First-principles data

Compound  Symmetry  Case  observed  Method  Remark  Result
B1 scandium monoantimonide  -  +2% uniaxial strain along [001]  unstrained ScSb (Fm-3m): volume = 24.87 Å³/atom (diffraction)  SevenNet-0 (machine-learned potential)  -  volume per atom 26.1 Å³/atom
AgAu2N  P4/mmm  -1% biaxial strain in the (001) plane  -  HSE06+D3(BJ)  doubtful: it includes the strain energy of another functional's geometry  strain energy 3.208 meV atom⁻¹
Li$_{5}$SbO  F$\bar{4}$3m  -  -  PBE  -  electron effective mass 0.12 m₀
disilver carbonate (Ag$_{2}$CO$_{3}$)  P2$_{1}$/m  -  -  PBE+D3  -  theoretical lowest direct band-gap energy E$_{dir}$ 1.158 eV
MnGa$_{4}$  Im$\bar{3}$m  -  -  PBE  doubtful  D(E) averaged from about 0.4 eV below to about 0.4 eV above E$_{F}$ 0.348 states/eV per atom
Ta$_{5}$NbV$_{2}$C$_{8}$  P2/m  -  -  LDA  doubtful: it includes the strain energy of another functional's geometry  formation energy -0.59 eV per atom
copper aluminum dioxide (CuAlO$_{2}$)  P4/mmm  -  -  PBE+D3(BJ)  -  formation energy -1.33 eV per atom
Pb2SeSO6  Pm  +1% biaxial strain in the (010) plane  -  PBE  -  theoretical energy band gap 2.94 eV
Al$_{2}$AsSb  R3m  +0.8% biaxial strain in the (0001) plane  -  PBE  -  frequency of the lowest Γ-point optical mode (negative values denote imaginary frequencies) 60.18 1/cm
Fe$_{6}$Co$_{6}$PtNi  P4mm  +1.5% uniaxial strain along [100]  -  PBE  -  D(E) averaged from about 0.4 eV below to about 0.4 eV above E$_{F}$ 0.850 states/eV per atom; degree of spin polarisation around E$_{F}$ -59.70 %; highest spin moment of any atom 2.811 μ_B; strain energy 0.906 meV atom⁻¹; σ$_{uniaxial}$ (tensile > 0) 1.641 GPa
tin monocarbide (SnC)  P6$_{3}$mc  -  -  PBE  -  formation energy 0.75 eV per atom
CsRbSnF$_{6}$  P3m1  -1% biaxial strain in the (10-10) plane  -  PBEsol  -  electron effective mass 0.66 m₀
GeSb2Te4  -  sheet  -  PBEsol  doubtful  electron affinity 4.26 eV
AuCu3-type YIn3  Pm-3m  -  -  MACE-MPA-0 (machine-learned potential)  -  Voigt–Reuss–Hill shear modulus 31.88 GPa; isotropic Young's modulus in the Voigt–Reuss–Hill (VRH) scheme 80.05 GPa; C$_{11}$ 88.89 GPa; C$_{12}$ 37.41 GPa; C$_{44}$ 36.77 GPa; Poisson's ratio (Voigt–Reuss–Hill average) 0.256
LaSnScTiO$_{6}$  F$\bar{4}$3m  -  -  r2SCAN  -  formation energy -3.09 eV per atom
KSnPBr2  P-6m2  -  -  PW91  -  frequency of the lowest Γ-point optical mode (negative values denote imaginary frequencies) -221.8 1/cm